Computed values

| crystal | symmetry | system | expt. | method | remark | electron affinity [eV] |
|---|---|---|---|---|---|---|
| Zn3Cd2S4Se | R3m | (11-20) facet, 7.9 Å thin film | - | DFT (r2SCAN) | - | 3.81 |
| chalcopyrite zinc tin diarsenide | - | (110) facet, 6.2 Å thin film | - | optB88-vdW | - | 4.65 |
| chalcopyrite CGSe | - | (110) facet, 6.0 Å thin film | CuGaSe2 (I-42d): electron affinity = 4 eV | DFT-PBE | - | 4.55 |
| Pb2SSe | R-3m | (11-20) facet, 8.5 Å thin film | - | DFT-PBE | - | 3.41 |
| Bi2Te3 | R-3m | sheet, 3 layers | Bi2Te3 (R-3m): electron affinity = 5.2 eV | PBE+D3(BJ) | - | 4.43 |
| Al2PAs | R3m | (11-20) facet, 7.9 Å thin film | - | DFT (r2SCAN) | - | 4.29 |
| Al3PAs2 | P3m1 | (11-20) surface, 4.0 Å film | - | DFT-PBE | - | 3.87 |
| NaS2 | I-42d | (110) surface, 3.4 Å film | - | optB88-vdW | - | 2.92 |
| H4CdZnO4 | P2/m | ultrathin sheet, 1 monolayer | - | HSE06@PBE | - | 1.56 |
| monoclinic gallium sesquioxide | - | (100) facet, 6.0 Å thin film | electron affinity = 4 eV (single crystal, (100) face, photoemission spectroscopy) | vdW-DF2 | - | 5.32 |
| Mo4S6TeSe | - | ultrathin sheet | - | DFT-PBEsol | doubtful | 4.12 |
| Sn2SSe3 | P2_1/m | ultrathin sheet, 1 monolayer | - | DFT (r2SCAN) | doubtful | 5.31 |
| HgZn4Se4Te | Imm2 | (100) surface, 6.3 Å film | - | DFT-PBE | - | 4.14 |
| Si2CGe | Pmn2_1 | (100) facet, 10.1 Å thin film | - | DFT-PBEsol | - | 4.63 |
| Sb4Se3Te3 | C2/m | ultrathin sheet, 2-layer slab | - | DFT-PBE | - | 4.39 |
| ZrHf2S6 | C2/m | ultrathin sheet, 2-layer slab | - | optB88-vdW | - | 5.63 |
| M'-type yttrium orthotantalate | - | (010) facet, 16.3 Å thin film | - | PW91 | - | 3.56 |
| Y2O2Se (yttrium oxyselenide) | P-3m1 | (11-20) facet, 5.8 Å thin film | - | DFT-PBE | - | 2.44 |
| AgSrSF | P4/nmm | (100) facet, 8.1 Å thin film | - | HSE06@PBE | - | 2.71 |
| AlGa2InSb4 | R3m | (11-20) facet, 4.4 Å thin film | - | DFT-PBEsol | - | 3.82 |
| wurtzite AlP | P63mc | (10-10) surface, 16.7 Å film | - | LAK | - | 3.65 |
| BP (boron monophosphide) | - | ultrathin sheet | - | revPBE+D3(BJ) | - | 4.13 |
| ZrTiO4 (zirconium titanate) | I-4m2 | (100) facet, 7.8 Å thin film | - | DFT-PBEsol | - | 3.80 |
| GaAlP2 | P3m1 | (11-20) surface, 5.8 Å film | - | PBE0@PBE | - | 4.01 |
| MoSeTe | C2/m | ultrathin sheet, 2-layer slab | - | DFT (LDA) | - | 4.23 |
| CO2 (carbon dioxide) | P3_121 | (0001) facet, 7.7 Å thin film | - | DFT-PBEsol | - | 3.82 |
| open-framework elemental silicon (Si24) | - | (001) facet, 6.4 Å layer with hydrogen surface passivation | - | PBE0@PBE | - | 3.21 |
| Mo2S3Se | P2_1/m | ultrathin sheet, 2-layer slab | - | DFT (r2SCAN) | - | 4.04 |
| In3NAs2 | P3m1 | (11-20) facet, 6.0 Å thin film | - | DFT-PBEsol | - | 4.54 |
| In4P2AsSb | Cm | (010) facet, 10.9 Å thin film | - | DFT-PBE | - | 4.18 |
| NbS2Br2 | P-1 | sheet, 1 layer | - | rev-vdW-DF2 | - | 4.19 |
| Pb5S4Te | I4/m | (110) facet, 6.7 Å thin film | - | DFT-PBE | - | 3.37 |